Calculated properties

According to DFT-PBE, SrGe2 [I4/mmm, No. 139] has a stiffness matrix element C44 of -11.92 GPa.
According to SevenNet-l3i5+D3(BJ) (machine-learned potential), Y3AlO6 [R3, No. 146] has a stiffness matrix element C44 of 69.43 GPa, a Poisson's ratio ν_H in the Hill approximation of 0.304, a speed of sound (longitudinal, polycrystalline) of 6.767 km/s, an isotropic aggregate V_S of 3.589 km/s and a Debye temperature Θ_D from the average sound velocity of 511.5 K.
According to PET-OMat-S (machine-learned potential), NbRuN2Br2 [P-6m2, No. 187] (remark: doubtful: it relaxed to a cell whose proportions differ from the given one's by over 8%) has a stiffness matrix element C44 of 4.33 GPa.
At the PET-OMAD-S (machine-learned potential) level, CdZn3O4 [P3m1] shows a stiffness matrix element C44 of 24.94 GPa, a Poisson's ratio ν_H in the Hill approximation of 0.389, a speed of sound (longitudinal, polycrystalline) of 5.309 km/s, an isotropic aggregate V_S of 2.266 km/s and a Debye temperature Θ_D from the average sound velocity of 326.1 K.
At the CHGNet 0.3.0 (machine-learned potential) level, W2MoO9 [P-3m1, No. 164] shows a stiffness matrix element C44 of 149.1 GPa, a Poisson's ratio ν_H in the Hill approximation of 0.298, a speed of sound (longitudinal, polycrystalline) of 7.255 km/s, an isotropic aggregate V_S of 3.888 km/s and a Debye temperature Θ_D from the average sound velocity of 531.9 K.
At the MACE-MPA-0 (machine-learned potential) level, ordered Mg2Ge0.5Si0.5O4 [I-4, No. 82] shows a stiffness matrix element C44 of 64.28 GPa, a Poisson's ratio ν_H in the Hill approximation of 0.305, a speed of sound (longitudinal, polycrystalline) of 6.843 km/s, an isotropic aggregate V_S of 3.625 km/s and a Debye temperature Θ_D from the average sound velocity of 524.6 K.
According to DFT-PBE, SnPbSi6 [P-42m] (on the lattice of SnGeSi6) (remark: doubtful) has a stiffness matrix element C44 of 52.00 GPa, a Poisson's ratio ν_H in the Hill approximation of 0.321, a speed of sound (longitudinal, polycrystalline) of 5.627 km/s, an isotropic aggregate V_S of 2.889 km/s and a Debye temperature Θ_D from the average sound velocity of 341.5 K.
According to DFT-r2SCAN, cinnabar HgTe has a stiffness matrix element C44 of 14.96 GPa, a Poisson's ratio ν_H in the Hill approximation of 0.206, a speed of sound (longitudinal, polycrystalline) of 1.776 km/s, an isotropic aggregate V_S of 1.081 km/s and a Debye temperature Θ_D from the average sound velocity of 111.1 K. Measurements on HgTe (F-43m) find a Poisson's ratio of 0.344 (isotropic average of measured elastic constants) and a longitudinal speed of sound of 2.76 km/s (298 K). Measurements on HgTe (zincblende, F-43m) find a Debye temperature of 143 K (T → 0 limit, from elastic constants, ultrasonic pulse superposition).
At the MACE-MPA-0+D3(BJ) (machine-learned potential) level, Y2InGaO6 [R3] shows a stiffness matrix element C44 of 58.84 GPa, a Poisson's ratio ν_H in the Hill approximation of 0.329, a speed of sound (longitudinal, polycrystalline) of 6.331 km/s, an isotropic aggregate V_S of 3.196 km/s and a Debye temperature Θ_D from the average sound velocity of 453.5 K.
At the PET-MAD-S 1.6 (machine-learned potential) level, MoSi2-type Ti2Zn (remark: doubtful: it relaxed to a cell whose proportions differ from the given one's by over 8%) shows a stiffness matrix element C44 of 104.3 GPa, a Poisson's ratio ν_H in the Hill approximation of 0.304, a speed of sound (longitudinal, polycrystalline) of 5.587 km/s, an isotropic aggregate V_S of 2.962 km/s and a Debye temperature Θ_D from the average sound velocity of 390.0 K.
According to MACE-MPA-0+D3(BJ) (machine-learned potential), Na3AuO2 [R-3c, No. 167] has a stiffness matrix element C44 of 6.90 GPa, a Poisson's ratio ν_H in the Hill approximation of 0.398, a speed of sound (longitudinal, polycrystalline) of 3.419 km/s, an isotropic aggregate V_S of 1.409 km/s and a Debye temperature Θ_D from the average sound velocity of 190.1 K.
At the MACE-MPA-0 (machine-learned potential) level, PtCoAl4 [I422, No. 97] shows a stiffness matrix element C44 of 42.84 GPa and a Poisson's ratio ν_H in the Hill approximation of 0.327.
According to DFT-PBEsol, W3Ni [Pm-3m, No. 221] has a stiffness matrix element C44 of 162.7 GPa, a Poisson's ratio ν_H in the Hill approximation of 0.362, a speed of sound (longitudinal, polycrystalline) of 4.869 km/s, an isotropic aggregate V_S of 2.267 km/s and a Debye temperature Θ_D from the average sound velocity of 312.2 K.
According to MACE-MPA-0 (machine-learned potential), BeTeO4 [I-4, No. 82] has a stiffness matrix element C44 of 28.47 GPa, a Poisson's ratio ν_H in the Hill approximation of 0.209, a speed of sound (longitudinal, polycrystalline) of 3.772 km/s, an isotropic aggregate V_S of 2.289 km/s and a Debye temperature Θ_D from the average sound velocity of 306.7 K.
At the PET-MAD-S 1.6 (machine-learned potential) level, Ti4TaC2N3 [R3m] shows a stiffness matrix element C44 of 189.0 GPa, a Poisson's ratio ν_H in the Hill approximation of 0.239, a speed of sound (longitudinal, polycrystalline) of 8.020 km/s, an isotropic aggregate V_S of 4.694 km/s and a Debye temperature Θ_D from the average sound velocity of 718.7 K.
According to MACE-MPA-0 (machine-learned potential), LaLi2Al3 [P6/mmm, No. 191] has a stiffness matrix element C44 of 46.21 GPa, a Poisson's ratio ν_H in the Hill approximation of 0.201, a speed of sound (longitudinal, polycrystalline) of 5.710 km/s, an isotropic aggregate V_S of 3.493 km/s and a Debye temperature Θ_D from the average sound velocity of 427.2 K.